- ordered In₀.₁₂₅Ga₀.₈₇₅As (F4̄3m): HSE06 hybrid DFT volume per atom 23.6 Å³ per atom
- Ca₂Rh₃Ga₉ (C2/c): r2SCAN meta-GGA volume per atom 16.8 Å³ per atom
- Ba₃CoO₅ (Pnma): r2SCAN meta-GGA volume per atom 17.5 Å³ per atom
- PtC₈S₄F₁₂ (P2₁/c): r2SCAN+D4 volume per atom 14.5 Å³ per atom; vs expt.: volume = 14.85 Å³/atom (150 K, diffraction)
- Cd₂In₂Se₅ (R3m): r2SCAN+rVV10 volume per atom 27.7 Å³ per atom
- La₁₃Ga₂ (P1̄): r2SCAN meta-GGA volume per atom 34.8 Å³ per atom
- AgHg₂InS₄ (I4̄): r2SCAN+rVV10 volume per atom 24.9 Å³ per atom
- Sr₄PI₅ (C2/m): r2SCAN meta-GGA volume per atom 41.7 Å³ per atom